Crystal	Symmetry	System	expt.	Functional	Result
tetragonal strontium hafnate	-	-2.25% biaxial strain in the (001) plane, other dimensions held	-	DFT (PBEsol)	average distance from each atom to its closest neighbor 2.144 angstrom; shortest bond length from Sr to its first coordination sphere 2.533 angstrom; distance from Sr to its farthest first-shell neighbor 2.793 angstrom
rhombohedral Ti2CN	R-3m, #166	+0.8% uniaxial strain along [0001]	-	DFT (PBEsol)	near-Fermi-level density of states (DOS, window half-width ≈ 0.2 eV) 0.331 states/eV per atom; strain energy Es 0.827 meV atom⁻¹; uniaxial tensile stress (negative in compression) 3.608 GPa
rhombohedral ordered MgSn0.5Ge0.5O3	R3, #146	-	-	PBE+D3(BJ)	average volume per atom 10.7 A^3/atom
trigonal AuCuSn2	P-3m1, #164	-	-	optB88-vdW	C13 53.66 GPa; C33 136.2 GPa; C44 35.91 GPa
tetragonal lead(IV) sulfide	I4/mcm, #140	-	-	SCAN	formation energy from the elements -0.39 eV atom⁻¹
tetragonal lithium aluminum oxide	I4_1/amd, #141	-	density 3.51 g/cm³ (δ), a = 3.887, c = 8.3 Å (powder, diffraction)	DFT (PBEsol)	mass density 3.500 g/cm3; average distance from each atom to its closest neighbor 1.900 angstrom; a 3.877 angstrom; unit-cell parameter c 8.320 angstrom; average distance from the Al site to its 6 nearest neighbors 1.927 angstrom
Fe2Co2PtNi	P4mm	-	-	DFT (PBE)	max. atomic spin moment ms 2.803 μ_B
tetragonal CoNiSi4	I4_1/amd, #141	-	-	TPSS	near-Fermi-level density of states (DOS, window half-width ≈ 0.4 eV) 0.186 states/eV per atom